Formula	Symmetry	Functional	Atomic volume [Å³/atom]	lab value
SrCdGe2O6	R3	HSE06 hybrid DFT	12.0	-
orthorhombic Li2IrH	Immm, no. 71	r2SCAN meta-GGA	10.2	-
hexagonal Li3P	P6/mmm, no. 191	r2SCAN meta-GGA	19.8	Li3P (P63/mmc): volume 14.63 Å³/atom (167 K, diffraction)
hexagonal K4LiNb3O10	P63mc, no. 186	r2SCAN meta-GGA	16.1	-
Li4CdSb2	R3m	r2SCAN+rVV10	20.4	-
monoclinic CsBiO2	C2/c, no. 15	r2SCAN+rVV10	23.4	-
tetragonal LiTiIr2	I4/mmm, no. 139	r2SCAN meta-GGA	13.5	-
monoclinic Rb2LiVO4	Cc, no. 9	r2SCAN+rVV10	16.0	Rb2LiVO4 (Cmc21): volume 17.05 Å³/atom (diffraction)
orthorhombic NbP3	Pnma, no. 62	r2SCAN meta-GGA	17.7	-
cubic LiFeSb	F-43m, no. 216	r2SCAN meta-GGA	19.4	-
ilmenite-type TiSnO3	R-3, no. 148	optB86b-vdW	15.4	-
rhombohedral RbK2Au3Sb2	R-3m, no. 166	r2SCAN+rVV10	30.1	-
B2 MgTl	Pm-3m, no. 221	r2SCAN meta-GGA	23.9	volume 23.88 Å³/atom (diffraction)
2H-WSe2	P63/mmc, no. 194	r2SCAN+rVV10	20.7	volume 20.15 Å³/atom (diffraction)
trigonal NaLiHg2As2	P-3m1, no. 164	r2SCAN meta-GGA	22.7	-
tetragonal Cs2HgF4	I4/mmm, no. 139	r2SCAN meta-GGA	22.5	-
Sb2O2(CO3)	Cc	r2SCAN+rVV10	14.8	-
rhombohedral CaMgSn2O6	R3, no. 146	r2SCAN meta-GGA	12.0	-
rhombohedral Li4CdN2	R3m, no. 160	r2SCAN+rVV10	9.6	-
trigonal NbSeCl	P-3m1, no. 164	r2SCAN+D4	21.2	-
orthorhombic InGaBr4	Pnna, no. 52	r2SCAN+rVV10	32.7	-
hexagonal NaCaSb	P63/mmc, no. 194	r2SCAN+rVV10	27.9	-
tetragonal LiIn2PS2	P-4m2, no. 115	r2SCAN+rVV10	23.4	-
FeZrTe	F-43m	r2SCAN meta-GGA	18.5	-